DFT results

Q: What does DFT-PBEsol give for PdIr₃Co₁₂ in P6̄m2?
A: The volume is 11.6 Å³/atom.

Q: What does PET-OMat-S (machine-learned potential) give for InAl2P3 in P3m1?
A: The volume is 22.6 Å³/atom.

Measurements on Bi2Se3 (Pnma) find a volume of 28.11 Å³/atom (diffraction).
Task: estimate the PET-OMat-S (machine-learned potential) result for Bi₂Se₃ in Pnma.
Answer: volume 30.3 Å³/atom

Q: What does PET-OMat-S (machine-learned potential) give for LiFeP in P4/nmm?
A: The volume is 13.3 Å³/atom.